* GdPd3 (space group Pm-3m): LAK volume 18.8 Å³ per atom; vs expt.: volume = 16.98 Å³/atom (diffraction)
* Sn₃HgCs₂S₈ (space group P2₁2₁2₁): r²SCAN0 lattice constant a 7.763 Å, lattice constant b 12.788 Å, lattice constant c 18.037 Å; vs expt.: a = 7.667, b = 12.341, c = 17.901 Å (293 K, diffraction, on the paper's own axes)
* tetragonal scheelite VBiO₄: r²SCAN+D3 formation energy -2.13 eV per atom
* chalcopyrite AlAgTe₂: DFT (PBE) formation energy -0.36 eV per atom
* stibnite Sb₂S₃: SCAN isotropic shear modulus 11.9 GPa, isotropic Young's modulus 31.3 GPa, isotropic Poisson's ratio 0.313, elastic constant C11 31.7 GPa, elastic constant C12 14.0 GPa, elastic constant C13 11.6 GPa
* vacancy-ordered double perovskite Cs₂TeBr₆: optB88-vdW lattice constant a 10.924 Å; vs expt.: a = 10.916 Å (single crystal, 293 K, single-crystal X-ray diffraction)
* 2H-SnS₂ (space group P-3m1): RPBE (remark: it relaxed far from the starting structure; the highest of several in any direction) LO phonon at Γ 336 cm⁻¹
* SnTiRh₂ (space group I4/mmm): revPBE formation energy -0.70 eV per atom
* hexagonal ErSi₂: revTPSS formation energy -0.62 eV per atom
* perovskite ScTbO₃: BEEF-vdW lattice constant a 5.769 Å, lattice constant b 8.011 Å, lattice constant c 5.488 Å; vs expt.: a = 5.729, b = 7.917, c = 5.465 Å (diffraction, on the paper's own axes)
* tetragonal TlS (space group I4/mcm): PBE+D3 formation energy -0.25 eV per atom; vs expt.: formation enthalpy = -52.72 kJ/mol (298 K)
* FePS₃ (space group C2/m): HSEsol calculated band gap 2.41 eV